First-principles data

Compound & Space group & Case & Method & Remark & V/N [Å³ per atom] & lab value \\
\hline
Ca$_{2}$Rh$_{3}$Ni & R-3m, rhombohedral & - & r2SCAN+rVV10 & - & 16.7 & - \\
PdSnSe$_{2}$ & R-3m, rhombohedral & - & SG4 & - & 20.6 & - \\
ZrSi2-type hafnium disilicide & - & P = 8 GPa & AM05 & - & 15.0 & HfSi2 (Cmcm) at ambient pressure: volume = 16.23 Å³/atom (diffraction) \\
ScAg5 & F-43m & - & PBEsol & - & 18.1 & - \\
Ti2Pd2Ni2InAl & P-4m2 & - & BEEF-vdW & - & 15.1 & - \\
Fe2NiPd & C2/m & - & EAM (force field) & - & 12.5 & - \\
YTiPdCu & F-43m, cubic & - & MS1 & - & 18.2 & - \\
W & Pm-3n & +1.2% biaxial strain in the (110) plane & MACE-MPA-0 (machine-learned potential) & - & 16.3 & unstrained W (Pm-3n): volume = 16.42 Å³/atom (diffraction) \\
CoNiHg2 & P4/mmm & - & HSE06 & not the ground state; doubtful & 16.2 & - \\
In$_{4}$C$_{2}$SSe & I-4, tetragonal & - & r2SCAN & - & 21.4 & - \\
RbO$_{2}$Cl & Cmcm, orthorhombic & - & PBEsol+D3(BJ) & - & 18.8 & - \\
HfSnS$_{4}$ & P3m1, trigonal & biaxial ε$_{∥}$ = +0.75%, (0001) plane & rev-vdW-DF2 & - & 23.2 & - \\
RbAlBiH & P3m1, trigonal & - & r2SCAN & - & 28.2 & - \\
CaCuGe & P-6m2, hexagonal & - & r2SCAN+SOC & - & 19.6 & CaCuGe (Pna21): volume = 19.46 Å³/atom (diffraction) \\
CuIn2SnBi & P3m1 & - & HISS & - & 25.6 & - \\
CdZnSeTe & I212121 & at 8 GPa & PET-OMAD-S (machine-learned potential) & - & 24.8 & - \\